Simulation summary

r²SCAN run on ScGaAl2O6 (space group Cm), neutral Al vacancy (site 2 of 2), 30-atom cell, from the pure elements (remark: doubtful: it includes the strain energy of another functional's geometry) finished: energy of formation = 12.92 eV
PET-OMat-S (machine-learned potential) run on half-Heusler PtMnSb, Sn-for-Sb substitution, 1-in-8 replacement finished: substitutional energy = -0.08 eV
optB88-vdW run on Cu2ZnO3 (space group Pmmn, #59) finished: volume per atom = 10.4 Å3/atom
GGA-PBE run on (110) InScN2 surface (space group P4/mmm, #123), t_film = 9.1 Å finished: valence band maximum below the vacuum level = 3.65 eV
PET-MAD-S 1.6 (machine-learned potential) run on Al5In2AsSb3P3 (space group Cm, #8) finished: formation energy = -0.40 eV atom⁻¹
GGA-PBEsol run on Ba2RbCsI6 (space group Pmn2_1, #31) finished: average electron effective mass = 0.96 m_e
PET-OMAD-S (machine-learned potential) run on theta-aluminum oxide finished: volume per atom = 9.4 Å3/atom; vs observed: volume 9.37 Å³/atom (diffraction)
GGA-PBEsol run on VZrSe4 (space group Pc, #7), neutral Se-site vacancy (site 4 of 4), 24 atoms/cell finished: average outward relaxation of the first-neighbor shell around the defect = 0.200 Å, maximum atomic displacement in the host lattice = 0.292 Å
r²SCAN+SOC run on Ta2AsP (space group Imm2, #44), neutral P-site vacancy, 36 atoms/cell finished: mean density of states in a window of roughly ±0.4 eV centred on E_F = 0.259 states/eV per atom
MACE-MPA-0 (machine-learned potential) run on (010) Cd3MgO4 surface (space group Amm2, #38), t_film = 4.3 Å finished: surface formation energy = 1.59 J m-2
PET-MAD-S 1.6 (machine-learned potential) run on Mg4SeSTe2 (space group Pm) finished: volume per atom = 28.7 Å3/atom
r²SCAN+D4 run on In4Sb3As (space group P-43m, #215) finished: volume per atom = 33.1 Å3/atom
PBE+D3 run on copper(II) selenide (space group P4/nmm, #129), sheet, 3-layer slab finished: mean density of states in a window of roughly ±0.2 eV centred on E_F = 0.694 states/eV per atom
RPBE run on gallium nitride (remark: doubtful: it includes the strain energy of another functional's geometry) finished: formation energy = -0.21 eV atom⁻¹; vs observed: formation enthalpy -100 kJ/mol
LDA run on (100) SnHfO4 surface (space group Cmmm, #65), t_film = 16.9 Å finished: electron affinity χ = 6.32 eV
r²SCAN+D3(BJ) run on D023 zirconium trialuminide (space group I4/mmm, #139) finished: formation energy = -0.54 eV atom⁻¹; vs observed: formation enthalpy -206 kJ/mol, or -0.535 eV per atom (at 298 K, by solution calorimetry)
PET-MAD-S 1.6 (machine-learned potential) run on Ru2NbTa (space group P4/mmm, #123) finished: volume per atom = 15.9 Å3/atom
LDA run on VHfO4 (space group Cmmm, #65) finished: mean density of states in a window of roughly ±0.2 eV centred on E_F = 0.615 states/eV per atom, spin polarization near the Fermi level = 99.97 %, largest single-site spin moment (m_max) = 0.978 μ_B
GGA-PBEsol run on SbVO4 (space group I-4m2), (100) surface, 3.9 Å film finished: average nearest-neighbor distance ⟨d_NN⟩ = 1.799 Å, z_max − z_min of the slab's atomic positions = 3.725 Å, closest atom–atom distance = 1.581 Å
rev-vdW-DF2 run on Mo2WNbS8 (space group Pmm2, #25) (remark: doubtful) finished: mean density of states in a window of roughly ±0.4 eV centred on E_F = 0.286 states/eV per atom
PET-MAD-S 1.6 (machine-learned potential) run on (11-20) Zn5S4Se surface (space group R3m, #160), t_film = 7.8 Å finished: surface formation energy = 0.50 J m-2
r²SCAN+rVV10 run on H12CrN4Cl2I (space group C2/m), Br substituting for Cl, 1 in 4 finished: cell spin magnetic moment = 6 μ_B, largest single-site spin moment (m_max) = 2.942 μ_B
PET-OMat-S (machine-learned potential) run on Sn3Se4S2 (space group P-1, #2) (remark: doubtful: it includes the strain energy of another functional's geometry) finished: formation energy = -0.34 eV atom⁻¹
GGA-PBE run on (10-10) ZnPd2La surface (space group P6_3/mmc, #194), t_film = 7.6 Å (remark: doubtful: it includes the strain energy of another functional's geometry) finished: surface formation energy = 1.36 J m-2